DFT results

Within hybrid DFT (HSE06), AgCoRh6 (space group P4/mmm) (remark: not the ground state; doubtful: it includes the strain energy of another functional's geometry) is found to have a formation energy from the elements of 0.10 eV atom⁻¹.
Within SevenNet-0 (machine-learned potential), ordered LiAlSe0.5Te1.5 (space group C2) is found to have a bulk modulus K of 27 GPa.
Ga2Mn2S5 (space group P-3m1) (moments aligned ferromagnetically) was studied in DFT-LDA, where its net spin moment equals 1.02 Bohr magnetons per atom.
BiBrSe (space group P3m1) was studied in r²SCAN+rVV10, where its formation energy from the elements equals -0.73 eV atom⁻¹.
Within hybrid DFT (HSE06), Cd5Zn2Se7 (space group R3m) is found to have a formation energy from the elements of -0.77 eV atom⁻¹.
Au2CoSn (space group F-43m) was studied in PBEsol+DMFT, where its maximum dynamically screened moment of a d shell in the paramagnetic state equals 0.979 Bohr magnetons, its largest instantaneous d-shell magnetic moment equals 1.576 Bohr magnetons and its mass enhancement factor equals 2.623.
Cu2HgS4Sn (space group Aem2) was studied in SevenNet-l3i5 (machine-learned potential), where its formation energy from the elements equals -0.24 eV atom⁻¹.
Within DFT (r2SCAN), F6InSb (space group C2/m) (+1.5% strain applied along the [100] axis) (remark: doubtful) is found to have a directionally averaged hole effective mass (harmonic mean) of 1.284 m₀.
SbPbF7 (space group P-1) was studied in r²SCAN+rVV10, where its electron band mass equals 1.08 m₀.
Au5CaGa2 (space group Immm) was studied in DFT (r2SCAN), where its density equals 12.28 g cm⁻³, its average nearest-neighbor distance ⟨dNN⟩ equals 2.599 Å, its unit-cell edge length a equals 4.076 Å, its lattice constant b equals 7.207 Å, its c-axis length equals 10.72 Å and its average of the 7 shortest interatomic distances from the Ga site equals 2.670 Å.
Within AM05, SrTe3 (space group P-421m) is found to have a Poisson's ratio from the Hill-averaged bulk and shear moduli of 0.161, a polycrystalline longitudinal sound velocity of 3.122 km/s, a transverse wave speed cT in a polycrystalline solid of 1.984 km/s and a Debye temperature from elastic wave velocities of 205.9 K.
Within OFR2, Al5Co4Nb (space group P4/mmm) (remark: doubtful: it includes the strain energy of another functional's geometry) is found to have a formation energy from the elements of -0.55 eV atom⁻¹.
Within GW (G0W0@r²SCAN), MgZn3S4 (space group R3m) is found to have a theoretical Eg (direct) of 3.705 eV. In the lab, Zn0.75Mg0.25S (alloy, P63mc) shows a band gap of 3.95 eV (film, 300 K, optical transmission).
Within PET-OMat-S (machine-learned potential), CoRhZr2 (space group R-3m) is found to have a G_Hill of 20.79 GPa, a Young's modulus (Voigt–Reuss–Hill average) of 59.62 GPa, a highest phonon frequency at q = 0 for the cell used in the calculation of 192.2 cm⁻¹, a Poisson's ratio from the Hill-averaged bulk and shear moduli of 0.434, a polycrystalline longitudinal sound velocity of 4.615 km/s and a transverse wave speed cT in a polycrystalline solid of 1.579 km/s.
Within rMS-RPBEl, AcAgO6Se (space group P312) (lattice parameters set to AcAgTeO6 values) is found to have a spectral reflectance at 589 nm of 22.53 %, a refractive index n (λ = 589 nm) of 1.593, a k at 589 nm of 1.225, a refractive index n (λ = 193 nm) of 2.065 and a k at 193 nm of 0.428.
Within DFT (PBEsol), ordered Fe2Ga0.5Al2.5 (space group P4/mmm) (AFM, alternating (100) planes) is found to have a net spin moment of 0.00 Bohr magnetons per atom.
ilmenite-type GeO3Zn (space group R-3) (biaxially strained by -1.5% in the (11-20) plane) was studied in rigid-ion Morse (force field), where its energy difference ΔE with respect to the unstrained lattice equals 5.288 meV atom⁻¹ and its average in-plane normal stress (+ tensile, − compressive) equals -5.989 GPa.
BaO2Ta (space group C2/m) was studied in DFT (r2SCAN), where its V/N equals 14.7 Å³/atom.
Within rev-vdW-DF2, ClSeY (space group Pmmn) is found to have a min. optical phonon freq. at Γ (imag. as negative) of 66.11 cm⁻¹, an onset energy of strong light absorption (abs. coeff. 10/μm) of 2.925 eV, a spectral reflectance at 589 nm of 20.48 %, a refractive index n (λ = 589 nm) of 2.653, a k at 589 nm of 0.000 and a refractive index n (λ = 193 nm) of 2.187.
Within PET-MAD-S 1.6+D3(BJ) (machine-learned potential), C7H9N (space group C2/c) is found to have a min. optical phonon freq. at Γ (imag. as negative) of 31.58 cm⁻¹.
Within DFT (PBEsol), AuO6SbSr2 (space group C2/m) is found to have a bulk modulus K of 116 GPa.
As2Se3 (space group Pnma) was studied in rev-vdW-DF2, where its V/N equals 24.3 Å³/atom. As measured, As2Se3 (P21/c) has a volume of 25.93 Å³/atom (diffraction).
BiSbW (space group I4/mmm) was studied in r²SCAN+rVV10, where its V/N equals 25.7 Å³/atom.
Within hybrid DFT (HSE06), CuFe2IO6 (space group R3) (lattice parameters set to CuNi2IO6 values) is found to have a theoretical band-gap energy of 1.15 eV.